First-principles data

Formula	Space group	System	Method	Remark	Result	observed
CdSbS2Cl	Pnma, #62	-	PBE0@PBE	-	theoretical VBM–CBM gap 3.12 eV	-
C54 TiSi2	Fddd	(001) surface, 8.5 Å film	DFT-PBEsol	-	density of states within about 0.2 eV of the Fermi energy 0.776 states/eV per atom	-
Mg2CdZn3O6	R3, #146	-	DFT (r2SCAN)	-	average electron effective mass 0.25 mₑ	-
Li2Si	R-3m, #166	(11-20) facet, 6.5 Å film	PBE+D3(BJ)	-	work function φ 3.41 eV	-
Pt2SSe3	C2/m	sheet, 1 layer	PBE+D3(BJ)	-	theoretical min. direct gap 0.789 eV	-
SnMoS4	Cm, #8	-	PBE+D3(BJ)	-	density of states within about 0.2 eV of the Fermi energy 0.333 states/eV per atom	-
Mg2Zn2S3Se	P3m1, #156	-	WC	-	theoretical min. direct gap 1.999 eV	-
ordered Mg0.25Zn0.75O	Amm2, #38	-	DFT-PBEsol	-	formation energy -1.79 eV per atom	-
cuprite cuprous oxide	-	-	DFT-PBEsol	-	formation energy -0.38 eV per atom	formation enthalpy = -168.6 kJ/mol (cubic)
Cd3HgS2Se2	Cm, #8	-	Stillinger-Weber (force field)	-	modulus of rigidity (Hill average) 32.02 GPa; E_VRH 80.97 GPa; VRH Poisson's ratio 0.264; polycrystalline P-wave velocity 4.085 km/s; transverse elastic wave velocity in the polycrystal 2.312 km/s; Debye temperature (elastic) 257.3 K	-
MnFeNi2	I-4m2, #119	-	MEAM (force field)	-	bulk elastic modulus 167 GPa	-
CrAsBr	P3m1, #156	isolated sheet, 4 layers	rev-vdW-DF2	-	maximum site-projected spin moment 2.456 μ_B	-
rhombohedral bismuth	-	(0001) facet, 11.6 Å film	DFT-PBEsol	-	surface energy γ 0.28 J/m2	Bi (phase not stated): mean surface energy = 0.5 J/m² (513 K)
BN	F-43m	-	DFT (LDA)	-	theoretical VBM–CBM gap 4.47 eV	band gap = 6.0 eV (cubic)
W3GeSi5	Cm, #8	Ga dopant on a Si site (site 5 of 5), 1 in 15	DFT-PBEsol	-	density of states within about 0.4 eV of the Fermi energy 0.183 states/eV per atom	-
In4GaAs5	Cm	-	HSE06+D3(BJ)	-	theoretical largest energy gap near the Fermi level 0.217 eV; theoretical energy gap between occupied and unoccupied states 0.217 eV	Ga0.2In0.8As (alloy, F-43m): band gap = 0.51 eV (film, 300 K, direct, epitaxial single crystal on (100) GaAs, n = 1e17 to 1e18 cm-3, electroreflectance)
ordered Ga1.5Al0.5O3	Cm, #8	Pb dopant on a Ga site (site 2 of 3), 1 in 9	RPBE	-	maximum site-projected spin moment 0.192 μ_B	-
zircon-type hafnium silicate	-	Bi dopant on a Hf site, 1 in 6	MACE-MPA-0 (machine-learned potential)	-	energy of substitution 8.75 eV	-
Rh2Bi	Fm-3m, #225	neutral Rh self-interstitial, 24-atom cell	DFT (r2SCAN)	-	density of states within about 0.4 eV of the Fermi energy 0.491 states/eV per atom	-
Hf2ZrSe6	P-31m, #162	isolated sheet, 1 layer	PBE+D3(BJ)	-	ionization energy 5.48 eV	-
Na6SbBi	P-6m2	(11-20) surface, 10.7 Å film	hybrid DFT (HSE06)	-	theoretical min. direct gap 0.752 eV	-
InSe	R3m	sheet, 2 layers	DFT (LDA)	-	electron affinity χ 4.75 eV	InSe (layered, R3m): electron affinity = 4.45 eV (few layers)
3R-molybdenum disulfide	-	isolated sheet, 4 layers	DFT (LDA)	-	theoretical min. direct gap 1.513 eV	-
VTiSi2	Cmmm, #65	(010) facet, 8.4 Å film	DFT (LDA)	doubtful: it includes the strain energy of another functional's geometry	surface energy γ 1.61 J/m2	-
Ti2Pt3Se10	P-3m1	Al substituting for Pt (site 1 of 2), 16.7% Al	PBE+D3(BJ)	-	density of states within about 0.4 eV of the Fermi energy 0.362 states/eV per atom	-
HfPdSi	Pnma, #62	(001) facet, 7.5 Å film	DFT-PBEsol	-	surface energy γ 2.61 J/m2	-
rock-salt nickel hydride	-	-	revPBE	-	volume 6.6 Å^3/atom	-
GeSiO4	Pmn21	-	DFT (r2SCAN)	-	theoretical VBM–CBM gap 3.50 eV	-
TiNiCu	I4mm, #107	(110) facet, 10.8 Å film	DFT-PBE	-	density of states within about 0.2 eV of the Fermi energy 0.589 states/eV per atom	-
Ga6AlAs7	Cm, #8	-	revPBE	-	theoretical largest energy gap near the Fermi level 0.884 eV; theoretical energy gap between occupied and unoccupied states 0.884 eV	-
ordered Sc0.5In0.5N	R-3m, #166	-	DFT-PBE	-	elastic modulus C13 88.18 GPa; elastic modulus C33 339.4 GPa; elastic modulus C44 76.32 GPa; VRH Poisson's ratio 0.264; polycrystalline P-wave velocity 7.010 km/s; transverse elastic wave velocity in the polycrystal 3.969 km/s	-
wurtzite MgS	P63mc	(10-10) surface, 3.5 Å film	WC	-	theoretical min. direct gap 4.012 eV	-